Calculations on the (100) surface of α-cristobalite SiO2 (P41212) (10.1 Å film) with DFT-r2SCAN (remark: doubtful: it includes the strain energy of another functional's geometry) yield a surface energy of 2.16 J/m2. Experiment gives SiO2 (phase not stated) a mean surface energy of 0.307 J/m² (silica).
Calculations on the LaSi2NbO8 (100) surface (I-4m2) (t_film = 7.0 Å) with DFT-PBE yield an ionization energy of 7.12 eV.
With DFT-PBE, we obtain for KInTe2 (I4/mcm) a lattice constant a of 8.795 Å, a lattice constant c of 7.426 Å, a density of 4.731 g/cm³, a mean distance to the nearest neighbour of 3.067 Å and a shortest distance between two atoms of 2.852 Å. As measured, it has a = 8.52, c = 7.39 Å (diffraction).
With DFT (LDA), we obtain for a 2D slab of NbSe2 (R-3m) (2 ML) a calculated band gap of 0.00 eV. Experimentally, bulk NbSe2 (P63/mmc) has a band gap of 0 eV (a metal, no gap).
Calculations on a neutral selenium-on-antimony antisite in AsSbSe3 (Pnma) (40-atom cell, chemical potentials of the pure elements) with r²SCAN+rVV10 (remark: doubtful: it includes the strain energy of another functional's geometry) yield a formation energy of 1.68 eV.
With PET-OMat-S (machine-learned potential), we obtain for the (110) surface of CaMgGe (F-43m) (4.8 Å film) a surface energy of 0.60 J/m2.
With PBE0@PBE, we obtain for the orthorhombic LiGaS2 (010) surface (t_film = 3.9 Å) an electron affinity of 2.71 eV.
Calculations on CoAg2Al3 (P3m1) with DFT-PBE yield a density of states within about 0.4 eV of the Fermi level of 0.472 states/eV per atom, a spin polarisation near the Fermi level of -18.33 % and a largest spin moment on one atom of 0.597 μB.
Calculations on the BaFe2P2 (100) surface (I4/mmm) (t_film = 7.6 Å) with DFT (LDA) (remark: doubtful) yield a work function of 4.16 eV.
With PBE+D3(BJ), we obtain for a 2D slab of TiSnS4 (P2/m) (1L) a cleavage energy of 0.40 J/m2.
With PBE+D3, we obtain for the In2GaAsSb2 (010) surface (Imm2) (t_film = 20.2 Å) (remark: doubtful: the gap is so narrow that the bands may be crossed or inverted) a calculated smallest direct gap of 0.058 eV.
With optB88-vdW, we obtain for Cd3CoSeS3 (Amm2) (remark: doubtful: it includes the strain energy of another functional's geometry) an energy of mixing from Cd3CoS4 and Cd3CoSe4 in the Amm2 structure of 13.90 meV/atom.